Simulation summary

With r²SCAN, we obtain for Cs3TlF6 in P2_1/c, no. 14 a static permittivity of 8.1. Calculations on La2Cu2Br in P-6m2 with r2SCAN+rVV10 yield a lowest plasma frequency of any direction of 1.05 eV, a highest plasma frequency of any direction of 3.09 eV, a root-mean-square Fermi velocity of 3.13 10⁵ m/s, a resistivity times mean free path of 23.9 10⁻¹⁶ Ω m², a resistivity times mean free path, along the best axis of 17.1 10⁻¹⁶ Ω m² and a resistivity times mean free path, along the worst axis of 116.0 10⁻¹⁶ Ω m². With r2SCAN+rVV10, we obtain for TiMoO2(PO4)2 in P4/n, no. 85 a volume of 11.3 Å³/atom. With r²SCAN, we obtain for ErCuSi in P6_3/mmc, no. 194 a volume of 17.9 Å³/atom. As measured, it has a volume of 17.96 Å³/atom (diffraction). With r²SCAN, we obtain for Y7Pt3 in P6_3mc, no. 186 a volume of 26.9 Å³/atom. With GGA-PBEsol, we obtain for KAsH2 in C2, no. 5 a net moment of 0.00 μB/atom. Calculations on scandium oxide in R-3c, no. 167 with HSE06 yield a computed least direct gap of 6.21 eV. When Sc2O3 (cubic, Ia-3) is measured, the band gap is 6.0 eV. Calculations on Pb2Ta3S6 in R3m with LDA yield a volume of 19.9 Å³/atom. With r²SCAN, we obtain for AuCd3 in Pm-3m, no. 221 a volume of 19.7 Å³/atom. As measured, AuCd3 (P63cm) has a volume of 20.38 Å³/atom (diffraction). Calculations on TlZnCrO4(OH) in Pnma with r2SCAN+rVV10 yield an energy of formation of -1.58 eV/atom. With PBEsol, at 300 K with vibrations, we obtain for NaCa3SbO6 in R-3c, no. 167 a volume at 300 K with vibrations by PBEsol of 13.08 Å³ per atom. With r²SCAN, we obtain for Ba2GaSbO6 in Fm-3m a net moment of 0.00 μB/atom.